When the (100) surface of Cu2PSe3 (space group Imm2) is calculated with r2SCAN meta-GGA, the surface energy per unit area is 0.25 J/m².
When LuNbC$_{2}$ (space group #166) is calculated with r2SCAN meta-GGA, the density is 9.68 g/cm3, the decomposition energy ΔE$_{d}$ (compound minus competing phases) is -59 meV per atom, the crystal binding energy relative to isolated atoms is 7.18 eV per atom and the DOS at the Fermi level is 0.15 per eV per atom.
When a (021)-oriented surface of Sc$_{3}$Cu (space group #62) is calculated with r2SCAN meta-GGA, the surface energy per unit area is 1.56 J/m².
When MgGeO$_{3}$ ilmenite is calculated with r²SCANh, the calculated smallest valence-to-conduction band separation at the same k-point is 6.06 eV, the density is 5.01 g/cm3 and the decomposition energy ΔE$_{d}$ (compound minus competing phases) is 9 meV per atom. In experiments on it, the density is 4.97 g/cm³ (ilmenite). In experiments on MgGeO3 (Pbca), the optical gap is 5.68 eV (polycrystal, 295 K, diffuse reflectance).
When Pd$_{13}$Ge$_{2}$ (space group #12) is calculated with r²SCAN, from the optical spectrum, the plasma frequency of the Drude term is 3.65 eV.
We ran linear response in r²SCAN on Ti$_{4}$CN$_{3}$ (space group #221) and found that its λ$_{e}$-ph is 0.58.
We ran r²SCAN with the gap of HSE06, with independent particles on LiBaYTe$_{3}$ (space group #63) and found that its largest principal value of the long-wavelength refractive index n$_{∞}$ is 2.64 and its single-oscillator energy E$_{0}$ is 4.5 eV.
We ran Boltzmann equation in r²SCAN+rVV10, with Ba's mass set to 24.3 on BaMg$_{2}$Sb$_{2}$ (space group #164) (temperature: 300, mass of: Ba, mass: 24.3) and found that its share of κ$_{lat}$ due to interband phonon tunnelling at room temperature (r2SCAN, Boltzmann equation, mass substitution on one element) is 1.42 %, its 4-phonon to total scattering rate ratio τ$_{4ph}$⁻¹/τ$_{tot}$⁻¹ for heat-carrying modes with one element's mass rescaled (phonon BTE, r2SCAN, 300 K) is 5.8 %, its mean free path above which phonons carry half of the heat at room temperature (Boltzmann transport equation, r²SCAN, altered mass for one element) is 51.7 nm, its r2SCAN phonon thermal conductivity in the a direction at room temperature from Boltzmann transport theory with one element's mass artificially altered is 7.00 W/(m K), its b-axis lattice thermal conductivity at room temperature (BTE, r2SCAN) with the atomic mass of one element changed is 7.00 W/(m K) and its phonon thermal conductivity in the c direction at room temperature from the BTE with r2SCAN force constants and one element assigned a different mass is 5.40 W/(m K).